| compound | symmetry | case | functional | remark | result | measured |
|---|---|---|---|---|---|---|
| AgZnInS$_3$ | Cm | - | GW (G₀W₀@HSE06) | - | calculated smallest direct gap 1.868 eV | - |
| WAlO4 | Cmmm | - | PET-OMat-S (machine-learned potential) | doubtful: it relaxed to a cell whose proportions differ from the given one's by over 8%; without LO-TO splitting | highest zone-center phonon 823 cm-1 | - |
| SrAl2Te4 | P4/nbm | -3% biaxial strain in the (110) plane | HSE06 | - | calculated smallest direct gap 1.931 eV | - |
| CdHgSTe | Cm | [010], [001] shear strain component = +1.2% | PET-OMAD-S (machine-learned potential) | - | energy relative to the unstrained cell 0.195 meV/atom; shear stress 0.171 GPa | - |
| Si$_2$Cl | R-3m | - | r²SCAN+rVV10 | - | lattice constant a 3.850 Å; lattice constant c 32.42 Å; density 2.193 g/cm³; mean distance to the nearest neighbour 2.157 Å | - |
| Fr2Tl2I3Br | Pm | +2% uniaxial strain along [001], other dimensions held | PBEsol | - | lowest optical phonon at the zone centre (negative if imaginary) 14.14 cm⁻¹ | - |
| SrGa4 | I4/mmm | - | PBEsol | - | formation energy -0.45 eV/atom | - |
| Ti$_2$ZrVGe$_2$ | P-4m2 | under biaxial strain of -0.5% in the (001) plane | PBEsol+SOC | - | density of states within about 0.2 eV of the Fermi level 0.885 states/eV per atom | - |
| CaPtP | P-6m2 | - | WC | - | volume 19.5 Å³/atom | - |
| YSc$_2$AlO$_6$ | R3 | - | r2SCAN | - | volume 12.4 Å³/atom | - |
| Ba$_4$N$_2$HCl | R-3m | - | optPBE-vdW | - | lowest optical phonon at the zone centre (negative if imaginary) 25.95 cm⁻¹ | - |
| Cs$_4$BeBi$_2$ | R-3m | - | PET-OMat-S (machine-learned potential) | - | elastic constant C44 3.03 GPa; Poisson's ratio (Hill average) 0.306; longitudinal speed of sound in a polycrystal 1.797 km/s; transverse speed of sound in a polycrystal 0.951 km/s; elastic Debye temperature 83.45 K | - |
| SbInSe$_3$ | P2$_1$/m | - | vdW-DF-cx | - | calculated band gap 0.35 eV | SbInSe3 (Pnma): band gap 0.92 eV (optical measurement) |
| ordered Sc$_{0.75}$Ga$_{0.25}$N | I4/mmm | at p = 5 GPa | TASK | - | calculated band gap 1.42 eV | - |
| TaNb$_3$N$_4$O$_4$ | Cm | - | r2SCAN | - | static dielectric constant 52.1 | - |
| HfNbTi$_2$C$_4$ | P2/m | - | v2-sregTM | - | calculated band gap 0.00 eV | - |